First-principles data

1. Cd4Cl3FAt4 (#121): HSE06+D3 theoretical direct gap Eg,dir 1.512 eV
2. CoRuTa (#194), uniaxial strain ε = -1.5% along [0001]: r2SCAN length of lattice vector a 4.239 Å, c 5.204 Å, theoretical density 13.98 g cm⁻³, mean nearest-neighbor separation 2.499 Å, shortest Co nearest-neighbour distance 2.447 Å, longest Co bond length in the first coordination shell 2.772 Å
3. TlY2RbTe4 (#187): PBEsol elastic modulus C13 21.98 GPa, elastic modulus C33 57.94 GPa, elastic modulus C44 21.82 GPa, Voigt-Reuss-Hill Poisson ratio ν_VRH 0.261, longitudinal wave speed cL in a polycrystal 3.118 km/s, speed of sound (shear waves, polycrystal) 1.774 km/s
4. Ag3CuGe2Se2Te4 (#1): PET-OMat-S (machine-learned potential) speed of sound (shear waves, polycrystal) 1.481 km/s, Debye temperature from elastic wave velocities 161.6 K
5. Na2RbH3 (#71), +1.5% strain along [001], no Poisson relaxation: LDA minimum optical phonon frequency ω_min at the Γ point (imaginary modes negative) 76.62 cm^-1
6. Al2GaNP2 (#44), under 6 GPa pressure: PET-OMAD-S+D3(BJ) (machine-learned potential) average lattice thermal conductivity at 300 K 31.93 W/m·K, directionally averaged lattice thermal conductivity at 300 K without isotope scattering 32.55 W/m·K
7. HfAg2LiNaS4 (#111): PBEsol Hill shear modulus 11.69 GPa, E_VRH 31.24 GPa, frequency of the highest optical mode at Γ in the computed cell 427.7 cm^-1, ΔH_mix relative to NaAg3HfS4 (P-43m) and NaLi3HfS4 (P-43m) -5.937 meV per atom, Voigt-Reuss-Hill Poisson ratio ν_VRH 0.337, longitudinal wave speed cL in a polycrystal 3.346 km/s
8. ordered Rb2S0.5Se0.5 (#166): PBEsol theoretical band-gap energy 1.9 eV
9. Fe7Al2 (P-3m1), at 3 GPa: CHGNet 0.3.0 (machine-learned potential) minimum optical phonon frequency ω_min at the Γ point (imaginary modes negative) 75.61 cm^-1
10. Cu4Au5 (#139): MACE-MPA-0 (machine-learned potential) E_f 0.0 eV atom⁻¹
11. Pb7S2Se3Te2 (#160): HSE12s average volume per atom 39 Å^3/atom
12. RhIr2 (#71): LDA average volume per atom 14 Å^3/atom
13. Nb4CN3 (#10): BLYP electronic DOS in a window of about ±0.2 eV centered on the Fermi energy 0.375 states/eV per atom
14. BiYK2S4 (#10): r2SCAN+D3(BJ) (remark: doubtful) hole conductivity effective mass (directional harmonic mean) 0.920 mₑ
15. A15 SnNb3, uniaxial strain ε = -1% along [111]: MACE-MPA-0 (machine-learned potential) minimum optical phonon frequency ω_min at the Γ point (imaginary modes negative) 77.82 cm^-1
16. Ag4BaAs2 (#166): HSE06 electronic DOS in a window of about ±0.2 eV centered on the Fermi energy 0.051 states/eV per atom
17. Ti3WN4 (#25): mBEEF electronic DOS in a window of about ±0.2 eV centered on the Fermi energy 0.173 states/eV per atom, spin polarization around the Fermi energy -57.93 %, highest spin magnetic moment among all atomic sites 0.701 μB
18. CaSb2 (#11): PBEsol average volume per atom 27 Å^3/atom
19. ZnCd3Se3Te (#6): PET-MAD-S 1.6 (machine-learned potential) Hill shear modulus 16.58 GPa, E_VRH 44.52 GPa, Voigt-Reuss-Hill Poisson ratio ν_VRH 0.343, longitudinal wave speed cL in a polycrystal 3.537 km/s, speed of sound (shear waves, polycrystal) 1.730 km/s, Debye temperature from elastic wave velocities 188.8 K
20. Pt6MgAl (Fm-3m): HISS incompressibility 237 GPa
21. GeBi4Te7 (#164): HSE06 theoretical band-gap energy 1.0 eV [expt.: band gap 0.17 eV (layered, alternating Bi2Te3 quintuple and GeBi2Te4 septuple layers, PbBi4Te7 type, single crystal, 23 K, ARPES)]
22. CsKAsH (P3m1): LDA (remark: doubtful: it relaxed to a cell whose proportions differ from the given one's by over 8%) hole conductivity effective mass (directional harmonic mean) 1.224 mₑ
23. Pb3Sn2Si3 (#35), -0.5% biaxial strain parallel to (001): r2SCAN electronic DOS in a window of about ±0.2 eV centered on the Fermi energy 0.119 states/eV per atom, E_strain 0.335 meV per atom, mean biaxial stress (tension positive) -0.358 GPa
24. Rh3Nb2Mg (#123): PET-OMat-S (machine-learned potential) elastic modulus C44 78.71 GPa, Voigt-Reuss-Hill Poisson ratio ν_VRH 0.335, longitudinal wave speed cL in a polycrystal 5.106 km/s, speed of sound (shear waves, polycrystal) 2.546 km/s, Debye temperature from elastic wave velocities 338.8 K
25. NbTaV (#156): PET-OMat-S (machine-learned potential) average volume per atom 17 Å^3/atom
26. Sn2Cs2Br5I (#38): HSE06 theoretical band-gap energy 1.3 eV [expt.: Sn2Cs2Br5I (alloy, Pm-3m): band gap 1.71 eV (diffuse reflectance)]
27. In2NaClBr2 (#139): HSE06 E_f -1.1 eV atom⁻¹
28. Co2YSi2 (#139), with the lattice vectors of CaCo2Si2: SG4 electronic DOS in a window of about ±0.2 eV centered on the Fermi energy 0.556 states/eV per atom
29. Rb2TeF4Br2 (#139): vdW-DF3-opt2 (remark: doubtful) conduction-band effective mass 0.53 mₑ
30. GaKS3 (#36): PET-OMAD-S (machine-learned potential) (remark: without LO-TO splitting) top zone-centre optical mode 443 cm^-1
31. ordered Ge0.7Si0.3 (#160): Tersoff (force field) Hill shear modulus 56.82 GPa, E_VRH 138.4 GPa, elastic modulus C11 165.2 GPa, elastic modulus C12 44.44 GPa, elastic modulus C13 36.29 GPa, elastic modulus C33 172.5 GPa
32. RhNa2 (#225): LDA minimum optical phonon frequency ω_min at the Γ point (imaginary modes negative) 163.6 cm^-1